{"compound": "RbScTe₂", "space_group": "P6₃/mmc, hexagonal", "system": "(0001) plane strained biaxially by -0.8%", "method": "DFT (PBEsol)", "remark": "doubtful", "mean high-frequency relative permittivity": 8.522, "mean long-wavelength refractive index": 2.919}
{"compound": "LaPtSb", "space_group": "P3m1, trigonal", "method": "r2SCAN meta-GGA", "cell length a [Å]": 4.566, "c-axis lattice parameter [Å]": 4.259, "ρ [g cm⁻³]": 9.843, "mean NN distance [Å]": 2.855}
{"compound": "Ge₈S₃SeTe₄", "space_group": "R3̄m, rhombohedral", "method": "PET-OMat-S (machine-learned potential)", "G_Hill [GPa]": 28.36, "polycrystalline Young's modulus (Hill) [GPa]": 69.99, "stiffness matrix element C11 [GPa]": 80.39, "stiffness matrix element C12 [GPa]": 18.99, "stiffness matrix element C13 [GPa]": 33.46, "stiffness matrix element C33 [GPa]": 62.31}
{"compound": "Rb₂InBiI₆", "space_group": "R3, rhombohedral", "system": "under 1 GPa pressure", "method": "r2SCAN meta-GGA", "cell length a [Å]": 8.793, "c-axis lattice parameter [Å]": 20.21, "ρ [g cm⁻³]": 4.625, "mean NN distance [Å]": 3.198}
{"compound": "Li₂HgSiSe₄", "space_group": "I4̄2m, tetragonal", "method": "PBEsol+U", "calculated energy gap [eV]": 1.23}
{"compound": "La₄Sc", "space_group": "I4/m, tetragonal", "method": "DFT (PBEsol)", "atomic volume [A^3/atom]": 31.6}
{"compound": "Ta₂Zr₅", "space_group": "I4/mmm, tetragonal", "method": "HSE06 hybrid DFT", "lowest zone-centre optic mode frequency (negative when imaginary) [cm^-1]": 51.66}
{"compound": "3R-silver gallate", "system": "applied [11̄00]–[112̄0] shear of +4.5%", "method": "GW (G₀W₀@PBEsol)", "calculated energy gap [eV]": 1.63, "expt.": "unstrained AgGaO2 (R-3m): optical gap 2.38 eV (optical onset)"}
{"compound": "Ca₂AuN", "space_group": "R3̄m, rhombohedral", "system": "lattice fixed to that of Ba₂AuN", "method": "HSE06 hybrid DFT", "mean NN distance [Å]": 2.897, "mean distance between the calcium site and the 3 closest atoms [Å]": 2.657}
{"compound": "YPO₂F₂", "space_group": "P4̄m2, tetragonal", "method": "r2SCAN meta-GGA", "ρ [g cm⁻³]": 4.207, "mean NN distance [Å]": 2.079, "cell length a [Å]": 3.727, "c-axis lattice parameter [Å]": 5.395, "mean distance between the phosphorus site and the 8 closest atoms [Å]": 2.304}
{"compound": "Sr₂PtSe", "space_group": "P4/mmm, tetragonal", "method": "GLLB-SC", "calculated direct band gap [eV]": 3.150}
{"compound": "Sr₂SnI₆", "space_group": "C2/m, monoclinic", "system": "(001) plane strained biaxially by +3%", "method": "r²SCAN+D3(BJ)", "remark": "without LO-TO splitting", "highest Γ-point phonon frequency [cm^-1]": 140}
{"compound": "CdPbS2", "space_group": "R3m", "method": "vdW-DF-C09", "atomic volume [A^3/atom]": 29.3}
{"compound": "Ta₂AuAl", "space_group": "Cmm2, orthorhombic", "system": "lattice fixed to that of Ta₂AuZn", "method": "DFT (PBEsol)", "electronic MFP λe (T = 300 K) [nm]": 7.363}
{"compound": "ε-triiron nitride", "method": "r2SCAN meta-GGA", "D(E) averaged from about 0.2 eV below to about 0.2 eV above EF [states/eV per atom]": 0.597, "spin polarisation in the vicinity of the Fermi level [%]": -26.41, "maximum local spin moment [Bohr magnetons]": 2.451, "expt.": "ordered moment 2 μB (powder, for Fe, SQUID magnetometry)"}
{"compound": "Mg2HgZn2Te5", "space_group": "R3m", "method": "optB88-vdW", "remark": "doubtful: it includes the strain energy of another functional's geometry", "ΔEf [eV atom⁻¹]": -0.55}
{"compound": "KNa₂P", "space_group": "Pmmn, orthorhombic", "method": "HSE06 hybrid DFT", "atomic volume [A^3/atom]": 28.1}
{"compound": "Mg₂KGaS₄", "space_group": "I4̄2m, tetragonal", "system": "lattice fixed to that of Mg₂AgGaS₄", "method": "DFT (PBEsol)", "remark": "without LO-TO splitting", "highest Γ-point phonon frequency [cm^-1]": 410}
{"compound": "Lu₆Al₂O", "space_group": "Fm3̄m, cubic", "method": "HSE03", "atomic volume [A^3/atom]": 22.7}
{"compound": "KAgZn₃O₄", "space_group": "Cm, monoclinic", "system": "(010) plane strained biaxially by +1.6%", "method": "r2SCAN meta-GGA", "lowest zone-centre optic mode frequency (negative when imaginary) [cm^-1]": -44.38}
{"compound": "LiHfNO", "space_group": "Pmmn, orthorhombic", "method": "SCAN+rVV10", "ΔEf [eV atom⁻¹]": -2.50}
{"compound": "InGa₅N₆", "space_group": "P31m, trigonal", "method": "r²SCAN+D3(BJ)", "atomic volume [A^3/atom]": 11.9}
{"compound": "Cs₅AuO₂S", "space_group": "P4/mmm, tetragonal", "method": "HSE06 hybrid DFT", "ΔEf [eV atom⁻¹]": -0.98}
{"compound": "mercury(II) telluride", "space_group": "P4₂/mnm, tetragonal", "method": "optPBE-vdW", "lowest zone-centre optic mode frequency (negative when imaginary) [cm^-1]": -26.16}